compound; symmetry; case; observed; method; result
monoclinic indium gallium aluminum phosphide In₂Ga₃AlP₆; Cm, #8; +0.8% biaxial strain in the (100) plane; -; DFT (PBEsol); average electron effective mass 0.15 m_e
hexagonal intermetallic Ni₆AuHg; P-6m2, #187; +1.5% biaxial strain in the (11-20) plane; -; DFT (PBEsol); "unit-cell parameter a 5.240 Å; lattice constant c 4.279 Å; D_calc 12.42 g/cm^3; average nearest-neighbour interatomic distance 2.491 Å; d_min(Ni–first shell) 2.435 Å; longest center-to-vertex distance in the Ni coordination polyhedron 2.805 Å"
WC-type tantalum(III) nitride; -; -; -; DFT (PBE); lowest optical-branch frequency at the BZ center (negative for an imaginary mode) 511.7 cm⁻¹
GeMnO3; R-3; -; GeMnO3 (orthopyroxene (enstatite type), Pbca): ordered moment 4.27 μB (for Mn, 4.2 K, first Mn sublattice, neutron diffraction); rev-vdW-DF2; largest atomic spin magnetic moment 2.674 Bohr magnetons
trigonal Ga₂In₂Se₃Te; P3m1, #156; -; -; RPBE+D3; hole conductivity effective mass (directional harmonic mean) 0.128 m_e
KLaHfTiO6; F-43m; -; -; DFT (PBEsol); volume per atom 12.6 Å³ per atom
L12 Fe₃Ge; -; -0.5% uniaxial strain along [110]; unstrained Fe3Ge (Pm-3m): ordered moment 2.2 μB (for Fe, magnetization and Mossbauer spectroscopy); DFT (PBEsol); "density of states N(E) averaged over approximately E_F ± 0.2 eV 0.753 states/eV per atom; mean Fermi velocity ⟨v_F⟩ 2.418 10⁵ m/s; spin polarization near the Fermi level -62.47 %; largest atomic spin magnetic moment 2.107 Bohr magnetons; energy relative to the unstrained structure 0.213 meV/atom; stress along the uniaxial loading direction (positive for tension) -1.031 GPa"
tetragonal copper gallium silicide CuGaSi; P4/nmm, #129; -; -; DFT (PBE); "unit-cell parameter a 4.223 Å; lattice constant c 5.482 Å; D_calc 5.483 g/cm^3; average nearest-neighbour interatomic distance 2.495 Å; d_min(Si–first shell) 2.444 Å; longest center-to-vertex distance in the Si coordination polyhedron 2.595 Å"